DFT results

Q: What does HSE give for BaFeRhP2 (space group I-4m2) (+1% uniaxial strain along [001])?
A: The volume is 18.7 Å³ per atom.

Task: estimate the HSE result for AlInGaBSb4 (space group Pm).
Answer: volume 27.3 Å³ per atom

Q: What does optPBE-vdW give for potassium aurate (space group #63) ((001) biaxial strain, ε = +0.75%)?
A: The volume is 19.7 Å³ per atom.
In the lab, unstrained KAuO2 (Pmmm) shows a volume of 15.75 Å³/atom (diffraction).

Task: estimate the HSE12s result for lutetium iridium silicide (LuIrSi3) (space group #107).
Answer: volume 16.5 Å³ per atom

Task: estimate the OFR2 result for Zr2N (space group P42/mnm).
Answer: volume 15.9 Å³ per atom

Q: What does MACE-MPA-0 (machine-learned potential) give for scandium thallium indium chloride (ScTl2InCl6) (space group #146) (+3% [1-100] uniaxial strain)?
A: The volume is 34.1 Å³ per atom.

Task: estimate the HISS result for Zr2TiAu (space group P4/mmm).
Answer: volume 20.1 Å³ per atom

Task: estimate the r²SCAN result for manganese sulfide (space group #36).
Answer: volume 21.4 Å³ per atom
Experiment gives MnS (F-43m) a volume of 21.95 Å³/atom (diffraction).

Q: What does r²SCAN give for intermetallic LaAgCuIn3 (space group #187)?
A: The volume is 22.6 Å³ per atom.

Q: What does LDA give for hafnium titanium oxide (Hf2Ti2O) (space group #164)?
A: The volume is 15.6 Å³ per atom.

Q: What does GFN1-xTB (tight binding) give for Al4P3As (space group #121)?
A: The volume is 21.4 Å³ per atom.

Task: estimate the optB88-vdW result for Sr3STe2 (space group P-3m1).
Answer: volume 34.0 Å³ per atom

Q: What does r²SCAN+rVV10 give for spinel nickel germanate ((001) biaxial strain, ε = -2%)?
A: The volume is 9.6 Å³ per atom.

Q: What does r²SCAN give for A7 P (space group R-3m)?
A: The volume is 16.1 Å³ per atom.
In experiments on P (Cmce), the volume is 19.03 Å³/atom (293 K, diffraction).

Q: What does SevenNet-0+D3(BJ) (machine-learned potential) give for rubidium potassium copper antimonide (RbK4CuSb2) (space group #166)?
A: The volume is 34.0 Å³ per atom.

Task: estimate the PET-OMAD-S (machine-learned potential) result for Al6As5Sb (space group #115) (external pressure of 1 GPa).
Answer: volume 23.5 Å³ per atom